Computed values

hybrid DFT (HSE06) gives Mn₃FePd₄ in P4/mmm, No. 123 (remark: not the ground state) a net magnetic moment μ of 2.2 μB per atom.
DFT (r2SCAN) gives VNiCoGa in F-43m a computed Eg of 0.0 eV.
DFT-PBEsol gives CaAu₅Pb₂ in Immm, No. 71 a lowest zone-centre optic mode frequency (negative when imaginary) of 39.68 cm⁻¹.
PBEsol+SOC predicts that UCoGa₅ in P4/mmm, No. 123 (+3% [001] uniaxial strain, lateral dimensions fixed) has a density of states within about 0.2 eV of the Fermi energy of 0.929 states/eV per atom, a strain energy of 9.805 meV atom⁻¹ and a uniaxial normal stress (compression negative) of 5.937 GPa.
DFT-PBEsol predicts that Zn₂SnGeN₄ in Pmn2₁, No. 31 has a mh* (harmonic average over directions) of 0.286 m₀.
SevenNet-l3i5 (machine-learned potential) gives PtGe4S2Te3 in Cm an incompressibility of 34 GPa.
DFT (r2SCAN) predicts that KSmO₂ in R3̄m, No. 166 (uniaxial strain ε = +2.25% along [112̄0]) has a maximum atom-resolved spin moment of 4.871 Bohr magnetons.
DFT-PBEsol gives Pb₂CN₂Cl₂ in C2/m, No. 12 an average volume per atom of 21 Å3/atom.
AM05 gives TiIn2AlO6 in R3 (remark: doubtful: it includes the strain energy of another functional's geometry) a formation energy of -2.2 eV/atom.
DFT-PBEsol predicts that HfTa in Pm3̄m, No. 221 has a density of states within about 0.2 eV of the Fermi energy of 1.809 states/eV per atom and a mean Fermi velocity ⟨vF⟩ of 4.420 10⁵ m/s.
hybrid DFT (HSE06) predicts that KCN in Cc, No. 9 has a computed smallest valence-to-conduction band gap at the same k-point of 7.102 eV and a median of the optical transition energies of 11.65 eV.
MS-B86bl gives ordered InAs₀.₈₇₅Sb₀.₁₂₅ in R3, No. 146 (uniaxial strain ε = +3% along [112̄0]) a strain energy of 4.661 meV atom⁻¹ and a uniaxial normal stress (compression negative) of 1.897 GPa.
DFT-PBEsol gives Rb₃AsS₄ in I4̄3m, No. 217 a formation energy of -0.9 eV/atom.
MACE-MPA-0 (machine-learned potential) gives spinel Ni₂GeO₄ an average volume per atom of 10 Å3/atom.
HISS predicts that WCr₂PtC in P4/mmm, No. 123 ((001)-plane biaxial strain: +1%) has a computed Eg of 0.0 eV.
DFT-PBEsol gives Ca8Pd5AuZn2 in Fmm2 (Fmm2 order with 33% unlike pairs) a formation energy of -0.6 eV/atom.
vdW-DF2 gives FeNbF6 in Fm-3m (spins alternating (001) planes) a density of states within about 0.4 eV of the Fermi energy of 0.614 states/eV per atom and a maximum atom-resolved spin moment of 3.556 Bohr magnetons.
hybrid DFT (HSE06) predicts that CsRbK₂Sr₄Bi₄ in I4mm, No. 107 has a computed smallest valence-to-conduction band gap at the same k-point of 1.250 eV, a mh* (harmonic average over directions) of 0.826 m₀ and a median of the optical transition energies of 3.428 eV.
r2SCAN+D3(BJ) gives α-CO (uniaxial strain ε = -3.6% along [001]) (remark: doubtful: the cells may differ in a second way, such as a distortion that only some of them made, so their differences needn't come from the stated change) a computed Eg of 6.3 eV.
EAM (force field) gives purple plague (AuAl2) in Fm-3m (+2% uniaxial strain along [110], other dimensions held) a strain energy of 0.674 meV atom⁻¹ and a uniaxial normal stress (compression negative) of 0.591 GPa.
PET-MAD-S 1.6 (machine-learned potential) gives AuZn in P2₁/m, No. 11 an incompressibility of 107 GPa. When AuZn (Pm-3m) is measured, the bulk modulus is 138.4 GPa (single crystal, from measured elastic constants).
mBEEF gives MoCu₃ in P6₃/mmc, No. 194 a density of states within about 0.2 eV of the Fermi energy of 0.739 states/eV per atom.
r2SCAN0 gives ordered Si₀.₅Ge₀.₅C in P3m1, No. 156 a computed smallest valence-to-conduction band gap at the same k-point of 5.302 eV.
PET-OMAD-S (machine-learned potential) predicts that LaAg₅S₄ in C2/m, No. 12 has a lowest zone-centre optic mode frequency (negative when imaginary) of -42.32 cm⁻¹.
hybrid DFT (HSE06) predicts that YS in Fm3̄m, No. 225 (using the LaS cell parameters) has an incompressibility of 40 GPa. Experiment gives unstrained YS (Fm-3m) a bulk modulus of 96.95 GPa.
PBEsol+D3 gives AlGeP in P3m1, No. 156 a computed smallest valence-to-conduction band gap at the same k-point of 1.064 eV.
DFT (r2SCAN) predicts that LaYAsSb in R3m, No. 160 has a density of states within about 0.2 eV of the Fermi energy of 0.096 states/eV per atom, a shear modulus (VRH average) of 40.89 GPa, a polycrystalline Young's modulus (Hill) of 101.7 GPa, a second-order elastic constant C11 of 115.7 GPa, a second-order elastic constant C12 of 34.87 GPa and a second-order elastic constant C13 of 46.75 GPa.
DFT-PBEsol predicts that BaLaPt in P4/nmm, No. 129 has a mass density of 7.978 g/cc, a mean NN distance of 2.972 Å, a lattice parameter a of 5.238 Å and a ⟨d⟩ from the La site to its 4 NNs of 2.917 Å.
DFT (LDA) gives Pt4NiCd in P4/mmm an incompressibility of 251 GPa.
DFT (r2SCAN) predicts that FeIr₃ in Pm3̄m, No. 221 has a second-order elastic constant C12 of 245.9 GPa, a second-order elastic constant C44 of 211.5 GPa, a maximum atom-resolved spin moment of 3.243 Bohr magnetons, a Voigt-Reuss-Hill Poisson ratio ν_VRH of 0.286, a polycrystalline P-wave velocity of 5.245 km s⁻¹ and a transverse sound velocity vt of the polycrystalline aggregate of 2.873 km s⁻¹.
DFT-PBEsol gives YTiPt₂ in P4/mmm, No. 123 a density of states within about 0.2 eV of the Fermi energy of 0.777 states/eV per atom and a mean Fermi velocity ⟨vF⟩ of 3.820 10⁵ m/s.
r2SCAN-L gives Cd₄SSe₂Te in I4̄2m, No. 121 a computed smallest valence-to-conduction band gap at the same k-point of 0.902 eV.